Calculated properties

Within r2SCAN, a (001) slab of Y3AlSe2 (thickness t ≈ 13 Å (ordered-cell indices), Sc substitution at the outermost Y sites) is found to have a work function φ of 3.20 eV.
Zr2Ru3NiSi3 in Amm2 was studied in r2SCAN, where its θD from the mean sound velocity equals 409.9 K.
Ga-site Sn in LaZn5Ga2 in Immm (substituted fraction x = 1/8) was studied in PBEsol, where its density of states within about 0.4 eV of the Fermi energy equals 0.268 states/eV per atom.
Within r2SCAN, Si-site Cd in fluorite-type nickel disilicide (substituted fraction x = 1/32) is found to have an a of 5.403 Å, an avg. dopant–NN distance (4 neighbors) of 2.513 Å and a change in average atomic volume of 1.293 %.
Fe6Al2B in P-62m was studied in MACE-MPA-0 (machine-learned potential), where its cell volume per atom equals 11.4 Å³ per atom.
Cr-site Sn in CrVMoO7 in P-1 (substituted fraction x = 1/4) was studied in HSE12s, where its calculated maximum bandgap in the neighbourhood of the Fermi energy equals 2.578 eV, its calculated energy of the lowest unoccupied state relative to the highest occupied state equals 2.578 eV, its total spin magnetic moment of the cell equals 10 μB and its largest local spin magnetic moment μ_spin equals 2.608 μB.
Within PBEsol, Sr2ZrMnO6 in Fm-3m (remark: not the ground state) is found to have an isotropic shear modulus μ (Hill approximation) of 103.8 GPa, an E_Hill of 261.3 GPa, a stiffness matrix element C11 of 356.5 GPa, a stiffness matrix element C12 of 91.62 GPa, a stiffness matrix element C44 of 88.19 GPa and a largest local spin magnetic moment μ_spin of 2.459 μB.
Within rMS-RPBEl, Zr2Ti2NbN5 in R-3m is found to have a density of states within about 0.4 eV of the Fermi energy of 0.398 states/eV per atom.
Within rev-vdW-DF2, a neutral S vacancy (site 1 of 10) in Nb4MoS10 in R3m (supercell size: 45 atoms, reference: pure elements) (remark: doubtful: it includes the strain energy of another functional's geometry) is found to have an energy of formation of 2.73 eV.
A (10-10) slab of Ba2YS3 (thickness t ≈ 14 Å (ordered-cell indices)) was studied in PBEsol, where its work function φ equals 2.45 eV.
strontium triarsenide (SrAs3) in C2/m was studied in LDA, where its cell volume per atom equals 23.5 Å³ per atom.
zirconium oxide (ZrO2) in C2/m was studied in LDA, where its calculated Eg^dir equals 4.418 eV. Experiment gives ZrO2 (monoclinic, P21/c) a smallest direct gap of 5.3 eV (electron energy loss spectroscopy).
Within MS-B86bl, β-iron disilicide is found to have a ΔEf of -0.35 eV atom⁻¹. Experimentally, FeSi2 (Cmce) has a formation enthalpy of -81.2 kJ/mol (β).
A neutral Ca vacancy (site 1 of 2) in Ca8As5P in I-4 (supercell size: 28 atoms, reference: pure elements) was studied in r2SCAN, where its energy of formation equals 2.97 eV.
Within rVV10, Hf2S3Se in P2_1/m is found to have a K0 of 38 GPa.
MoGa3 in P4_2/mnm was studied in r2SCAN+rVV10, where its calculated energy of the lowest unoccupied state relative to the highest occupied state equals 0.178 eV.
Zn substituting for Al (site 4 of 5) in Ca2AgAl7 in C222 (1 in 21) was studied in PBEsol, where its density of states within about 0.4 eV of the Fermi energy equals 0.292 states/eV per atom.
A neutral Se vacancy (next to 4 Zn) in Be2Zn3S3Se2 in R3m (supercell size: 70 atoms) was studied in r2SCAN, where its mean outward displacement of first-shell atoms from the defect site equals -0.325 Å and its largest atomic shift in the host crystal equals 0.622 Å.
Sn-site Ge in Ca3ZnAl3Sn2 in P31m (substituted fraction x = 1/12) was studied in PET-MAD-S 1.6 (machine-learned potential), where its substitution energy E_sub equals -0.20 eV.
Within r2SCAN50, N substituting for O in CaO in P63/mmc (1 in 16) (remark: doubtful) is found to have a calculated maximum bandgap in the neighbourhood of the Fermi energy of 6.238 eV. Experiment gives undoped CaO (NaCl type, Fm-3m) a band gap of 7.0 eV (approximate value).
Within PBEsol, Al-site Si (next to 10 Al, 1 Mo and 1 Ta) in TaMoCo3Al7 in P1 (substituted fraction x = 1/21) is found to have a substitution energy E_sub of -0.07 eV.
TaMnPt2 in P4/mmm was studied in r2SCAN, where its a equals 3.895 Å and its length of lattice vector c equals 3.969 Å.
The (100) surface of Ti5MoCu2 in I4/mmm (6.7 Å film) was studied in PBEsol, where its calculated Eg equals 0.00 eV.
The (010) surface of VPd5 in Cmmm (5.7 Å film) was studied in r2SCAN, where its magnetic moment equals 0.24 μB/atom.
Within HSE03, the (100) surface plane of zirconium monosulfide (ZrS) in P4/nmm (film thickness 5.4 Å) (remark: doubtful: the cell's symmetry or starting geometry may have kept it from a lower structure) is found to have a density of states within about 0.2 eV of the Fermi energy of 0.802 states/eV per atom.
Within r2SCAN, CoRh4PtNi2 in Cm is found to have a mean nearest-neighbour (NN) distance of cobalt for a coordination number of 12 of 2.610 Å and a mean nearest-neighbour (NN) distance of rhodium for a coordination number of 12 of 2.644 Å.
Mg5AgSn4 in P4/mmm was studied in r2SCAN-L, where its calculated Eg equals 0.00 eV.
Within SevenNet-0 (machine-learned potential), Lu substituting for La in BaLa2RuO6 in R-3 (1 in 8) is found to have a substitution energy E_sub of -0.20 eV.
A neutral Pt vacancy in VPtGa in Cmcm (supercell size: 24 atoms) was studied in PBEsol, where its density of states within about 0.4 eV of the Fermi energy equals 0.866 states/eV per atom, its total spin magnetic moment of the cell equals 0.000 μB and its largest local spin magnetic moment μ_spin equals 1.163 μB.
BaPtZnIn(11-20) in R3m (film thickness 9.0 Å) was studied in r2SCAN+SOC (remark: doubtful), where its density of states within about 0.2 eV of the Fermi energy equals 0.596 states/eV per atom.
Within r2SCAN, CuPt-ordered InGaSb2 in R3m is found to have a cell volume per atom of 32.1 Å³ per atom.
Within HISS, SrPdZnGa2(100) in I-4m2 (film thickness 6.6 Å) (remark: doubtful: it includes the strain energy of another functional's geometry) is found to have a surface formation energy of 0.90 J m-2.